As measured, unstrained Si3N4 (cubic spinel, Fd-3m) has a band gap of 4.8 eV (powder, soft X-ray absorption and emission spectroscopy). willemite-II Si3N4 [I-43d] (-2% biaxial strain in the (001) plane) was studied in PBE0@PBE, where its computed E_g (direct) equals 6.439 eV.
HgSiCS [P3m1] was studied in HSE06@PBE (remark: doubtful: the step to a band edge, which was taken from another method's bands, may not hold here), where its computed E_g (direct) equals 1.207 eV.